Simulation summary

| formula | space group | case | theory | remark | result | experiment |
|---|---|---|---|---|---|---|
| Y2Ga2Se | R-3m | - | r²SCAN | - | mean density of states in a window of roughly ±0.2 eV centred on E_F 0.215 states/eV per atom | - |
| orthorhombic Ga3AlPAs3 | Pmm2 | +3% [100] uniaxial strain | SCAN | - | computed minimum direct energy gap 1.214 eV | - |
| triclinic C10H8ClNO2S | P-1 | - | HISS | - | computed band gap 5.31 eV | - |
| rhombohedral Sc2RuAlO6 | R-3 | - | MACE-MPA-0 (machine-learned potential) | - | formation energy per atom -2.74 eV/atom | - |
| hexagonal V4ZnAlC2 | P-6m2 | - | HISS | - | computed band gap 0.00 eV | - |
| 2H-YCuO2 | - | - | HSE06 | - | average volume per atom 15.3 Å³/atom | - |
| Pd5PbGe | P4/mmm | - | MACE-MPA-0 (machine-learned potential) | without LO-TO splitting | highest optical phonon frequency at Γ 217 1/cm | - |
| K2InH5 | P4/mmm | - | r²SCAN | - | computed band gap 1.64 eV | - |
| rhombohedral In2Ga5PBi6 | R3m | - | r²SCAN | - | formation energy per atom -0.02 eV/atom | - |
| orthorhombic indium vanadate | Cmcm | ε_biax = +2% in the (001) plane | rev-vdW-DF2 | - | computed band gap 3.09 eV | - |
| tetragonal ordered Mg0.2Cd0.8O | I4/m | - | HSE06 | - | lattice parameter a 7.335 Å; length of lattice vector c 4.635 Å; density ρ 7.377 g/cm3; mean nearest-neighbor separation 2.227 Å; minimum first-shell distance around Mg 2.155 Å; longest Mg–neighbour distance in the first coordination sphere 2.318 Å | - |
| rhombohedral Nb2TiZr2N5 | R3m | - | r²SCAN | - | density ρ 7.332 g/cm3; mean nearest-neighbor separation 2.210 Å; lattice parameter a 3.146 Å; length of lattice vector c 38.54 Å; average nearest-neighbor distance at the 6-coordinate Nb site 2.227 Å | - |
| LaV2O6 | C2/m | - | vdW-DF | - | maximum spin magnetic moment on a single atom 0.499 Bohr magnetons | - |
| hexagonal NbNi7 | P-6m2 | - | r²SCAN | - | formation energy per atom -0.06 eV/atom | - |
| hexagonal Ta4MgC2As | P-6m2 | - | HSE06 | without LO-TO splitting | highest optical phonon frequency at Γ 665 1/cm | - |
| cubic Ti4B3C | Pm-3m | - | PET-OMAD-S (machine-learned potential) | - | polycrystalline longitudinal sound velocity 8.370 km/s; shear sound speed (polycrystalline) 4.455 km/s; θ_D^el 667.8 K | - |
| fcc zirconium | - | - | r²SCAN | - | incompressibility 90 GPa | Zr (P63/mmc): bulk modulus 95.3 GPa (polycrystal, ultrasonic interferometry) |
| orthorhombic ordered InP0.2As0.8 | Imm2 | - | r²SCAN | - | formation energy per atom -0.39 eV/atom | - |
| cubic Co2LiSi | Fm-3m | lattice fixed to that of Co2FeSi | r²SCAN | - | mean density of states in a window of roughly ±0.2 eV centred on E_F 0.447 states/eV per atom; ⟨v_F⟩ 4.873 10⁵ m/s; Voigt–Reuss–Hill shear modulus 100.0 GPa; E_Hill 233.8 GPa; second-order elastic constant C11 241.6 GPa; second-order elastic constant C12 55.50 GPa | - |
| MgHg2Cd2Te5 | R3m | on the lattice of MgHg2Zn2Te5 | PBEsol | doubtful: the gap is so narrow that the bands may be inverted | hole effective mass (harmonic mean over directions) 0.087 mₑ | - |
| hexagonal AuRhSe2 | P6_3/mmc | - | SevenNet-0 (machine-learned potential) | - | Voigt–Reuss–Hill shear modulus 15.10 GPa; E_Hill 42.81 GPa; second-order elastic constant C11 97.18 GPa; second-order elastic constant C12 66.94 GPa; second-order elastic constant C13 78.89 GPa; second-order elastic constant C33 183.3 GPa | - |
| monoclinic Ba2SrIn2As4 | C2/m | - | PBEsol | - | formation energy per atom -0.85 eV/atom | - |
| V2Al | I4/mmm | - | HSE06 | - | incompressibility 166 GPa | - |
| cubic CaCrF6 | Fm-3m | - | SCAN | - | magnetic moment 0.25 μB per atom | - |